Na3F2Cl in C2/m by GGA-PBE (remark: doubtful: it includes the strain energy of another functional's geometry) -> ΔE relative to the Immm configuration -5.995 meV/atom
NaCl-type LaN by GGA-PBE -> longitudinal sound velocity v_l (polycrystalline) 5.594 km/s, polycrystalline transverse sound velocity 3.149 km/s, θ_D from the mean sound velocity 393.1 K [experiment: Debye temperature 300 K (B1, calorimetric, computed per mole of metal atoms only, low-temperature specific heat)]
ZrHfMo4N6 in P-3m1 by GGA-PBE -> E_f -0.7 eV atom⁻¹
La3Ni2B2N3 in I4/mmm, -2.4% biaxial strain in the (001) plane by MACE-MPA-0 (machine-learned potential) -> volume per atom 14 Å^3/atom [experiment: unstrained La3Ni2B2N3 (I4/mmm): volume 14.38 Å³/atom (diffraction)]
HfGeO4 in P-4m2 by r²SCAN -> volume per atom 10 Å^3/atom [experiment: HfGeO4 (I41/a): volume 10.34 Å³/atom (diffraction)]
Zr2V2WRe in C2/m by GGA-PBEsol -> cell parameter a 8.978 angstrom, cell parameter along the b axis 5.233 angstrom, c lattice constant 5.216 angstrom, calculated density 10.79 g/cm3, mean nearest-neighbour distance 2.747 angstrom, ∠(a, c) of the conventional cell 124.7 °
ordered Pt2Si0.5Ge0.5 in P-6m2, on the lattice of Ni4SiGe by GGA-PBE -> calculated energy band gap 0.0 eV
ordered Hf0.5Zr0.5O2 in P-4m2, +3% uniaxial strain along [110] by GGA-PBE -> electron effective mass 0.83 m_0
AuGa3 in Amm2, +3% biaxial strain in the (001) plane by GGA-PBEsol -> cell parameter a 6.163 angstrom, cell parameter along the b axis 2.951 angstrom, c lattice constant 7.944 angstrom, calculated density 9.337 g/cm3, mean nearest-neighbour distance 2.667 angstrom, minimum first-shell distance around Ga 2.661 angstrom
ferroelectric orthorhombic HfO2 by GGA-PBE (remark: doubtful: it includes the strain energy of another functional's geometry) -> E_f -3.4 eV atom⁻¹ [experiment: HfO2 (phase not stated): formation enthalpy -1136 kJ/mol, or -3.925 eV/atom]
NaGa4 in I4/mmm, +1% uniaxial strain along [001] by GGA-PBEsol -> volume per atom 20 Å^3/atom [experiment: unstrained NaGa4 (I4/mmm): volume 19.96 Å³/atom (diffraction)]
WVS4, two-dimensional (2D) nanosheet by GGA-PBEsol -> work function Φ 5.9 eV
HfZr4CN4 in R3m, -3% biaxial strain in the (0001) plane by vdW-DF2 -> density of electronic states g(E) within roughly 0.2 eV on either side of the Fermi level 0.306 states/eV per atom
TiSn2Se6, two-dimensional (2D) nanosheet, +3% uniaxial strain along a shortest lattice vector by GGA-PBE -> ionisation energy 5.8 eV
M'-type LuTaO4 by r²SCAN -> E_f -3.6 eV atom⁻¹
TiTaRu2 in P4/mmm by MACE-MPA-0 (machine-learned potential) -> volume per atom 15 Å^3/atom